Calculated properties

crystal, space group, system, functional, remark, result, lab value
monoclinic AuAlSSe, Cc, -, SCAN, doubtful: it includes the strain energy of another functional's geometry, formation energy per atom -0.73 eV/atom, -
stishovite (SiO2), P42/mnm, at 1.5 GPa, GGA-PBE, -, calculated direct band gap 5.156 eV, "SiO2 (P42/mnm) at ambient pressure: optical gap 8.75 eV (single crystal, 290 K, optical absorption threshold)"
tetragonal HgZnTe2, P-4m2, -0.75% uniaxial strain parallel to [110], GGA-PBEsol, doubtful: the gap is so narrow that the bands may be crossed or inverted, calculated energy gap 0.04 eV, -
hexagonal Hf6BSnSi, P-6, -, PET-OMat-S (machine-learned potential), -, GH 68.81 GPa; E_VRH 174.9 GPa; C11 206.3 GPa; C12 74.16 GPa; C13 97.90 GPa; C33 191.2 GPa, -
orthorhombic HfReS2Te2, Imm2, "biaxial ε∥ = +1%, (001) plane", GGA-PBE, -, a 6.961 angstrom; b 8.238 angstrom; lattice parameter c 10.58 angstrom; volumetric mass density 7.488 g/cm³; nearest-neighbor distance averaged over all atoms 2.549 angstrom; smallest first-neighbour distance of hafnium 2.439 angstrom, -
Ta2Nb2Si3Ge, Pm, -1.5% biaxial strain in the (001) plane, WC, -, mean density of states in a window of roughly ±0.2 eV centred on EF 0.365 states/eV per atom, -
tetragonal InBSb2, P-4m2, "biaxial ε∥ = +2%, (001) plane", GGA-PBE, without LO-TO splitting, highest phonon wavenumber at q = 0 (without LO–TO splitting) 457 cm-1, -
hexagonal FePtAs, P-62m, "biaxial ε∥ = -3.6%, (0001) plane", GGA-PBE, doubtful, energy relative to the unstrained structure 14.09 meV atom⁻¹, -
monoclinic Ta3Mo2CrN6, C2/m, "biaxial ε∥ = -1.5%, (001) plane", GGA-PBEsol, -, mean density of states in a window of roughly ±0.4 eV centred on EF 0.376 states/eV per atom, -
Na2GeO3, Cmc21, at 10 GPa, AM05, -, me* 0.44 mₑ, -
HTT La2CuO4, -, -, DFT-LDA, doubtful: it includes the strain energy of another functional's geometry, formation energy per atom -2.82 eV/atom, -
Nb2S3Se, -, "isolated sheet, at the lattice parameters of Mo2S3Se", GGA-PBEsol, -, nearest-neighbor distance averaged over all atoms 2.447 angstrom; thickness between the outermost atoms 3.412 angstrom; average distance from the Nb site to its 6 nearest neighbors 2.462 angstrom, -
monoclinic Cr8GeSi13, Cm, -, GGA-PBE, -, a 21.86 angstrom; b 3.173 angstrom; lattice parameter c 8.178 angstrom; conventional unit cell angle β 92.10 °, -
orthorhombic Fe3Co4Pt, Cmmm, +2.4% uniaxial strain parallel to [001], AM05, -, calculated energy gap 0.00 eV, -
tetragonal PtNi3Ge4, P4/mmm, at a pressure of 5 GPa, GGA-PBEsol, -, atomic volume 12.9 Å³/atom, -
fcc Ir, Fm-3m, -, GGA-PBEsol, -, atomic volume 14.1 Å³/atom, volume 14.15 Å³/atom (diffraction)